Computed values

At the HSE level, MnC2N2S2 (P-1) shows a computed largest spacing between adjacent energy levels near the Fermi level of 3.495 eV, a computed highest occupied to lowest unoccupied eigenvalue gap of 3.495 eV and a maximum local spin moment of 4.022 μ_B. Experiment gives MnC2N2S2 (C2/m) a band gap of 4.2 eV (powder, diffuse reflectance) and an ordered moment of 4.02 μB (for Mn, 1.5 K, neutron powder diffraction).
According to BEEF-vdW, a (1 0 1)-oriented RhSn2 surface (I4/mcm, #140) (t_film = 6.4 Å) has a density of electronic states g(E) within roughly 0.2 eV on either side of the Fermi level of 0.514 states/eV per atom.
At the LDA level, a N-on-O substitution (N_O) (2-fold site) in MnSeO4 (Pnma, #62) (with 3.12% nitrogen) (remark: not the ground state) shows a net magnetic moment of the simulation cell (spin only) of 39 μ_B and a maximum local spin moment of 4.788 μ_B.
At the GGA-PBEsol level, a Pb-on-Si substitution (Pb_Si) in V3Mn4Si (R-3m, #166) (1 in every 4 substituted) shows a density of electronic states g(E) within roughly 0.4 eV on either side of the Fermi level of 0.627 states/eV per atom, an electron spin polarization in an energy window around E_F of -29.42 %, a net magnetic moment of the simulation cell (spin only) of 3.814 μ_B and a maximum local spin moment of 0.571 μ_B.
According to HISS, neutral Au on the Pt site (Au_Pt) in PtAu (P4/nmm, #129) (36-atom supercell) has a density of electronic states g(E) within roughly 0.4 eV on either side of the Fermi level of 0.429 states/eV per atom.
According to TASK, BaTiPN (P4/nmm, #129) has a computed E_gap of 0.00 eV.
At the HSE level, GaAlSe3 (Cc) shows a cell volume per atom of 25.3 Å³ per atom.
According to r²SCAN, Ba8SiGeBr8 (P-1) has a cell volume per atom of 43.9 Å³ per atom.
According to r²SCAN, Pt3Te2Se (R32, #155) has a density of electronic states g(E) within roughly 0.4 eV on either side of the Fermi level of 0.542 states/eV per atom.
At the vdW-DF-cx level, a (1 1 0)-oriented In6AsSb5 surface (Amm2, #38) (t_film = 8.4 Å) (remark: doubtful: it includes the strain energy of another functional's geometry) shows a surface energy of 0.54 J m⁻².
At the rVV10 level, Ir substituting for As (3-fold site) in As2Se3 (C2/m) (1 in 12) shows a substitution energy E_sub of 0.65 eV.
According to PBEsol+DMFT, Cr8Ni (C2/m, #12) has a largest screened d-shell local moment in the paramagnetic phase of 0.264 μ_B, a largest equal-time local magnetic moment of any d shell of 1.969 μ_B and an effective mass enhancement of 1.344.
At the GW (G0W0 from r2SCAN) level, a Te-on-Se substitution (Te_Se) (next to 2 Cu and 3 Sc) in ScCuSe2 (P2/m, #10) (1 in every 16 substituted) shows a computed largest spacing between adjacent energy levels near the Fermi level of 0.996 eV and a computed highest occupied to lowest unoccupied eigenvalue gap of 0.996 eV.
At the HISS level, Au substituting for Zn (site 4 of 5) in Sr2PtZn7 (C222) (1 in 21) shows a density of electronic states g(E) within roughly 0.4 eV on either side of the Fermi level of 0.377 states/eV per atom.
According to r2SCAN+rVV10, NdRu2Ge2 (I4/mmm, #139) has a density of electronic states g(E) within roughly 0.2 eV on either side of the Fermi level of 0.456 states/eV per atom.
At the r²SCAN level, neutral W on the Nb site (W_Nb) (site 2 of 2) in Zr2Nb2WC5 (Cm, #8) (30-atom simulation cell, with respect to the elemental phases) shows an E_form of 1.44 eV.
According to PET-MAD-S 1.6 (machine-learned potential), Ta5W4Pd (P4/mmm) (remark: without LO-TO splitting) has a highest Γ-point phonon frequency of 177 cm^-1.
According to GGA-PBEsol, Zn substituting for In in HfAu2In (Fm-3m) (1 in 8) (remark: doubtful) has a substitution energy E_sub of -0.33 eV.
According to MACE-MPA-0 (machine-learned potential), MnNi2Al3 (P4/mmm, #123) has a cell volume per atom of 12.4 Å³ per atom.
At the r²SCAN level, La2FeAlO6 (R-3, #148) (remark: not the ground state) shows a cell parameter a of 5.488 Å and a unit-cell parameter c of 13.28 Å.
At the GGA-PBEsol level, Ni substituting for Si in Ta3Si2 (P4/mbm) (1 in 12) shows a density of electronic states g(E) within roughly 0.4 eV on either side of the Fermi level of 0.439 states/eV per atom.
According to HISS+SOC, a slab model of the (010) surface of CaInBr3 (≈14 Å thick, In → Tl substitution at the outermost In sites) has a computed minimum direct band gap of 3.805 eV.
At the r2SCAN+rVV10 level, Co7Ge3Si (P3m1, #156) shows a maximum local spin moment of 1.838 μ_B.
According to r²SCAN, a Ga-on-Zn substitution (Ga_Zn) in Cs3ZnH5 (I4/mcm, #140) (1 in every 4 substituted) has a cell parameter a of 8.275 Å, a unit-cell parameter c of 12.33 Å, an average distance from the impurity site to the 4 nearest atoms of 1.601 Å and a relative variation of the volume per atom of 1.634 %.
According to r²SCAN, neutral W on the Mo site (W_Mo) in TaW3MoN5 (P3m1, #156) (40-atom supercell) (remark: doubtful: the cells may differ in a second way, such as a distortion that only some of them made, so their differences needn't come from the stated change) has a maximum host-atom displacement Δr_max of 0.129 Å.
At the HISS level, a neutral vacant Pd site (Va_Pd) (site 2 of 7) in Pd11In5 (P2/m, #10) (32-atom supercell) shows a density of electronic states g(E) within roughly 0.4 eV on either side of the Fermi level of 0.204 states/eV per atom.
At the r2SCAN+rVV10 level, a (0 1 0)-oriented TiPtGe2 surface (Pmc21, #26) (t_film = 12.9 Å) shows a work function Φ of 4.89 eV.
At the optB88-vdW level, a (1 1 0)-oriented Sc2ZrPd3 surface (P4/mmm, #123) (t_film = 6.8 Å) shows a work function Φ of 3.31 eV.
According to GGA-PBEsol, a neutral vacant O site (Va_O) in LiAc2FeO6 (Fm-3m, #225) (40-atom supercell) (remark: not the ground state) has a net magnetic moment of the simulation cell (spin only) of 12 μ_B and a maximum local spin moment of 2.716 μ_B.
According to GGA-PBEsol, V3CoNi2 (P4/mmm, #123) has a C33 of 377.8 GPa, a C44 of 139.9 GPa, a Poisson's ratio (Hill) of 0.337, a longitudinal sound velocity v_l (polycrystalline) of 6.589 km/s, a polycrystalline shear wave velocity of 3.270 km/s and an elastic Debye temperature θ_D of 485.9 K.
At the HSE level, a Mg-on-In substitution (Mg_In) in ZrZnInAl (Pmmm, #47) (1 in every 8 substituted) (remark: doubtful) shows a substitution energy E_sub of 0.03 eV.
According to GGA-PBEsol, Ag4SiGeSe2Te4 (Cm, #8) has a formation energy from the elements of -0.06 eV atom⁻¹.